In the lab, SiO2 (C2221) shows a volume of 15.08 Å³/atom (diffraction). We ran r2SCAN+D4 on SiO2 in C222_1 and found that its average volume per atom is 14 A^3/atom. When AgRh in P-3m1 is calculated with r²SCAN, the average volume per atom is 15 A^3/atom. When Mg2GaBiO6 in R3 (-4.5% biaxial strain in the (10-10) plane) is calculated with PBEsol0, the average volume per atom is 10 A^3/atom. In experiments on SrTiO3 (I4/mcm), the volume is 11.84 Å³/atom (diffraction). When tetragonal SrTiO3 in I4/mcm is calculated with PET-MAD-S 1.6 (machine-learned potential), the average volume per atom is 12 A^3/atom.